Calculated properties

H4CuO2Cl2 (C2/m); rSCAN (remark: not the ground state); volume: 12 Å³/atom; vs measured: H4CuO2Cl2 (Pmna): volume = 12.34 Å³/atom (diffraction)